Simulation summary

O4 Si1 Ti1 (space group F-43m, #216) was studied in DFT-HSE06, where its theoretical direct gap Eg,dir equals 5.902 eV.
ordered Mg0.6Cd0.4O (space group Immm, #71) (+3% biaxial strain in the (001) plane) was studied in DFT (LDA), where its directionally averaged hole effective mass (harmonic mean) equals 1.657 m_0, its strain energy per atom equals 16.45 meV per atom and its average in-plane stress (σxx + σyy)/2 (tensile > 0) equals 7.949 GPa.
Within AM05, Cu6 Se1 Te5 (space group Cm, #8) is found to have a ΔEf of 0.15 eV/atom.
N1 Ta2 (space group I41/amd, #141) was studied in TPSS, where its density of states within about 0.2 eV of the Fermi energy equals 0.389 states/eV per atom.
Within DFT-r2SCAN, ordered Cd0.5Zn0.5O (space group P-6m2, #187) (on the lattice of MgZnO2) (remark: doubtful: the gap is so narrow that the bands may be crossed or inverted) is found to have a theoretical Eg of 0.13 eV.
Within DFT-PBEsol, ordered AgGa1.5Al1.5 (space group P-4m2, #115) is found to have a volume per atom of 16.9 Å³ per atom.
Within DFT-PBEsol, Pt3Pd3GeSi2 (space group Amm2) (+2.4% biaxial strain in the (001) plane, other dimensions held) is found to have a mean nearest-neighbour distance of 2.481 Å, a minimum first-shell distance around Pd of 2.405 Å and a distance from palladium to the furthest atom in its first coordination sphere of 2.872 Å.
ordered Sn0.25Si0.75 (space group Fmm2, #42) (+3.6% shear strain between [100] and [001]) was studied in PET-MAD-S 1.6 (machine-learned potential), where its strain energy per atom equals 3.625 meV per atom and its shear stress equals 1.273 GPa.
baddeleyite (ZrO2) (-1.5% biaxial strain in the (010) plane) was studied in DFT-PBE, where its volume per atom equals 11.8 Å³ per atom. Experiment gives unstrained ZrO2 (P21/c) a volume of 11.88 Å³/atom (diffraction).
vacancy-ordered double perovskite Rb2SnCl6 (space group Fm-3m) was studied in DFT-PBEsol, where its electron effective mass equals 0.47 m_0.
Co2 Ir1 Ti1 (space group P4/mmm, #123) was studied in DFT-PBEsol, where its bulk elastic modulus equals 269 GPa.
Hf4WC5 (space group R-3m) was studied in DFT-PBE (remark: doubtful: it includes the strain energy of another functional's geometry), where its ΔEf equals -0.78 eV/atom.